TiNb$_5$W$_2$Al$_4$ (space group I4mm, no. 107), shear strain of +2.4% between the [110] and [001] directions
functional: GGA-PBEsol
calculated band gap: 0.0 eV

ZrPtPb (space group F-43m)
functional: GLLB-SC
calculated band gap: 1.0 eV

Hf$_2$CrN$_3$ (space group Immm, no. 71)
functional: HISS
calculated band gap: 0.0 eV

Ir$_2$CuNi (space group I$\bar{4}$m2, no. 119)
functional: r2SCAN+rVV10
calculated band gap: 0.0 eV

hcp Fe (space group P63/mmc), -1.5% biaxial strain in the (11-20) plane
functional: HSE
calculated band gap: 0.0 eV
measured: unstrained Fe (Im-3m): band gap 0 eV (a metal, no gap)

HfIrBi (space group F$\bar{4}$3m, no. 216), lattice parameters set to HfCoBi values
functional: B3PW91
calculated band gap: 1.6 eV

RbZnSb (space group P6$_3$/mmc, no. 194), lattice parameters set to KZnSb values
functional: HSE
calculated band gap: 1.5 eV

Lu$_2$CuAl$_3$ (space group P3m1, no. 156)
functional: HSEsol
calculated band gap: 0.0 eV

NbWC (space group P4/nmm, no. 129)
functional: mBEEF
calculated band gap: 0.0 eV

Al$_5$N$_2$P$_3$ (space group R3m, no. 160), lattice parameters set to Ga$_5$N$_2$P$_3$ values
functional: evGW@r2SCAN
calculated band gap: 1.3 eV

rock-salt PbTe (space group Fm-3m), +3.6% uniaxial strain along [111], other dimensions held
functional: DD-RSH-CAM
calculated band gap: 0.9 eV
measured: unstrained PbTe (rock salt, Fm-3m): band gap 0.32 eV (300 K, earlier experiment)

WTiSi$_2$ (space group P4mm, no. 99)
functional: HSE
calculated band gap: 0.0 eV

Mg$_3$MnSe$_2$Te$_2$ (space group R3m, no. 160)
functional: LDA+U
remark: not the ground state
calculated band gap: 0.9 eV

Cu$_2$GaAsSe$_4$ (space group I$\bar{4}$2m, no. 121)
functional: LDA
calculated band gap: 0.0 eV

Ga$_3$AlP$_3$Sb (space group R3m, no. 160)
functional: HISS
calculated band gap: 1.5 eV

InZnGa$_6$ (space group P4/mmm, no. 123)
functional: WC
calculated band gap: 0.0 eV

Sc2TiRuAl2 (space group I4mm)
functional: GGA-PBEsol
calculated band gap: 0.0 eV

fluorite-type CrO2 (space group Fm-3m)
functional: GAM
calculated band gap: 0.0 eV

Ag$_2$SiSe$_3$ (space group Cmc2$_1$, no. 36)
functional: HSE
calculated band gap: 1.6 eV

CsTlCu$_2$Br$_3$Cl (space group P1, no. 1)
functional: TASK
calculated band gap: 3.4 eV

SiF$_4$ (space group I$\bar{4}$3m, no. 217), at 4 GPa
functional: DD-r2SCANH
calculated band gap: 15.1 eV

LuAu2GaS4 (space group I-4)
functional: DD-RSH-CAM+SOC
calculated band gap: 2.0 eV

SiSe2 (space group P-3m1)
functional: HSE12s
calculated band gap: 1.1 eV
measured: SiSe2 (phase not stated): band gap 2.4 eV

Fe3PdP (space group Pm-3m)
functional: HSE
calculated band gap: 0.0 eV